Computed values

| crystal | symmetry | case | theory | result | experimental value |
|---|---|---|---|---|---|
| TeSe<sub>2</sub> | P2<sub>1</sub>2<sub>1</sub>2 | - | r2SCAN+D3 | ρ 5.25 g/cm^3; ΔE vs. competing phases 15 meV per atom | - |
| CaAl<sub>2</sub>Se<sub>4</sub> | Ama2 | - | HSE06 | computed minimum direct energy gap 3.96 eV | - |
| LiAuIn2Se4 | C2/m | - | r2SCAN+rVV10 | volume per atom 25.3 Å3/atom | - |
| NaLi<sub>5</sub>(CO<sub>3</sub>)<sub>3</sub> | P1 | - | HSE06 | volume per atom 9.8 Å3/atom | - |
| CsLaFe<sub>2</sub>O<sub>5</sub> | P2<sub>1</sub>/c | - | r2SCAN+U | computed electronic band gap 3.03 eV | - |
| KMn<sub>3</sub>AsSe<sub>2</sub> | Immm | transition: Néel | r2SCAN linear response | Weiss temperature from linear-response exchange parameters -2371 K; magnon bandwidth from linear-response theory 149 meV; spin-wave speed c from linear-response exchange parameters 42.1 km s⁻¹ | - |
| Ti<sub>3</sub>SnH | Pm-3m | element: H | r2SCAN | mean binding energy of hydrogen in the compound 1.00 eV per atom; volume change upon hydrogen uptake relative to the hydrogen-free structure -1.8 %; energy above the convex hull of competing phases for the host emptied of all hydrogen 41 meV per atom; magnitude of the volume expansion relative to the H-free host 1.8 %; mean hydrogen binding energy 1.00 eV | - |
| K<sub>2</sub>Cu<sub>3</sub>GaTe<sub>4</sub> | C222 | - | r2SCAN | ρ 5.24 g/cm^3; E<sub>coh</sub> per atom 3.07 eV per atom | - |
| MgPt2In | I4/mmm | - | r2SCAN | E<sub>f</sub> -0.75 eV per atom | - |
| Cr<sub>3</sub>NiSb<sub>4</sub> | Fmm2 | - | r2SCAN | net spin moment 0.00 μB/atom | - |
| NaMg<sub>3</sub>AlS<sub>5</sub> | Cm | - | HSE06 | computed minimum direct energy gap 3.69 eV | - |
| La2MgZn2 | Cmmm | - | r2SCAN | largest atom-resolved magnetic moment 0.17 μ_B; saturation magnetisation μ_0M_s 0.09 T; Fermi-level spin polarization magnitude 11 %; FM stabilisation energy against the most favourable competing order 10 meV per magnetic atom | - |
| NaMgI3 | R-3 | start: r²SCAN | G0W0 from r2SCAN | G0W0-corrected r2SCAN minimum direct band gap 5.58 eV; energy difference between the lowest direct and fundamental quasiparticle gaps (G₀W₀, r²SCAN starting point) 0.00 eV | - |
| KNbCl6 | R3 | - | r2SCAN+rVV10 | computed electronic band gap 2.44 eV | - |
| RbKO | F-43m | - | r2SCAN+rVV10 | volume per atom 23.1 Å3/atom | - |
| LiB<sub>3</sub>O<sub>5</sub> | P1 | - | r2SCAN0 | E<sub>f</sub> -2.57 eV per atom | Li2B6O10 (Pna21): formation enthalpy -1113.7 kcal/mol (polycrystal, 298 K, solution calorimetry) |
| Mn2Co3NiSi2 | P-4m2 | - | r2SCAN | largest atom-resolved magnetic moment 3.32 μ_B; saturation magnetisation μ_0M_s 1.44 T; Fermi-level spin polarization magnitude 100 %; FM stabilisation energy against the most favourable competing order 96 meV per magnetic atom | - |
| LiCaAs | Pnma | - | r2SCAN | ρ 3.30 g/cm^3; ΔE vs. competing phases -81 meV per atom; E<sub>coh</sub> per atom 3.41 eV per atom | - |
| MnCoGa<sub>2</sub> | I4/mmm | - | r2SCAN | volume per atom 13.2 Å3/atom | MnCoGa2 (Fm-3m): volume 12.47 Å³/atom (diffraction) |
| D019 MgCd<sub>3</sub> | - | - | r2SCAN | ρ 7.16 g/cm^3; ΔE vs. competing phases -4 meV per atom; E<sub>coh</sub> per atom 1.29 eV per atom; density of states at the Fermi level 0.28 per eV per atom | - |
| CoZr2NbS6 | P6322 | - | r2SCAN | volume per atom 18.9 Å3/atom | - |
| Li<sub>3</sub>AlP<sub>2</sub> | I-42d | spin-unpolarized | PBE | ρ 1.87 g/cm^3; E<sub>coh</sub> per atom 3.29 eV per atom | Li3AlP2 (orthorhombic): density 1.9 g/cm³ |
| VPO4·H2O | C2/c | - | r2SCAN | computed electronic band gap 1.08 eV | - |
| LiNi2MnO4 | P2/c | - | r2SCAN+U | E<sub>f</sub> -1.65 eV per atom | - |
| TlBi(SeO<sub>3</sub>)<sub>2</sub> | P-3m1 | - | HSE06 | computed minimum direct energy gap 3.05 eV | - |
| AgNiCl<sub>3</sub> | R-3 | - | r2SCAN | bulk modulus B<sub>0</sub> 52 GPa | - |
| (CNCl)(CCl<sub>4</sub>) | P2<sub>1</sub>/m | - | r2SCAN+rVV10 | ρ 1.97 g/cm^3; ΔE vs. competing phases 184 meV per atom; E<sub>coh</sub> per atom 3.42 eV per atom | - |
| Y<sub>2</sub>Co<sub>3</sub> | Cmce | - | PBE | volume per atom 17.6 Å3/atom | - |
| YMn3Fe2 | P6/mmm | - | r2SCAN | largest atom-resolved magnetic moment 3.70 μ_B; saturation magnetisation μ_0M_s 0.96 T; Fermi-level spin polarization magnitude 40 %; FM stabilisation energy against the most favourable competing order -79 meV per magnetic atom | - |
| Ti<sub>2</sub>WB<sub>6</sub> | P6/mmm | - | PBE | E<sub>f</sub> -0.79 eV per atom | - |
| BaPbMnO<sub>4</sub> | I4mm | - | r2SCAN | ρ 7.78 g/cm^3; ΔE vs. competing phases 130 meV per atom; E<sub>coh</sub> per atom 4.88 eV per atom | - |
| Mo<sub>5</sub>GeB<sub>2</sub> | I4/mcm | - | r2SCAN | ρ 9.27 g/cm^3; ΔE vs. competing phases 27 meV per atom; E<sub>coh</sub> per atom 5.87 eV per atom; density of states at the Fermi level 0.60 per eV per atom | - |